Computed values

* Cl4 Cu2 Zn1 (space group #111): r²SCAN+SOC calculated band gap 1.7 eV
* Au1 Ti1 Zr1 (space group #107): PET-OMat-S (machine-learned potential) elastic constant C44 67.01 GPa, Poisson's ratio (Hill average) 0.319, longitudinal speed of sound in a polycrystal 4.419 km/s, transverse speed of sound in a polycrystal 2.277 km/s, elastic Debye temperature 283.5 K
* ordered Al0.25In0.75N (space group #215), lattice parameters set to ScIn3N4 values: HISS calculated band gap 1.9 eV
* FePb2 (space group I4/mcm): DFT (LDA) calculated band gap 0.0 eV
* Cu2 Hg1 Pb1 S4 (space group #121): DFT (r2SCAN) density 6.200 g/cm³, mean distance to the nearest neighbour 2.371 Å, lattice constant a 5.627 Å, lattice constant c 11.22 Å, mean distance from the Pb site to its 4 nearest neighbours 2.604 Å
* K2Na2OSe (space group P4mm): DFT (PBEsol) volume 22 Å³/atom
* Lu1 O2 S1 Sc1 (space group #99): DFT (PBEsol) (remark: doubtful) hole mass (harmonic mean over directions) 1.000 m_e
* Ca2 Li1 O1 P1 (space group #123): DFT (PBEsol) electron effective mass 0.18 m_e
* Mn1 S6 Sn1 Ta1 (space group #156): optPBE-vdW magnetic moment 0.3 μB/atom
* Br3 Cl2 Nb1 Rb2 Se1 (space group #42): DFT (r2SCAN) (remark: doubtful) hole mass (harmonic mean over directions) 1.250 m_e
* ordered AlP0.6As0.4 (space group #160), biaxial ε∥ = -2.4%, (0001) plane: GFN1-xTB (tight binding) energy relative to the unstrained cell 12.09 meV/atom, mean in-plane stress, positive in tension -3.913 GPa
* Ag1 In1 Se2 (space group #31): MS0 volume 28 Å³/atom [measured: Ag1 In1 Se2 (I-42d): volume = 27.27 Å³/atom (diffraction)]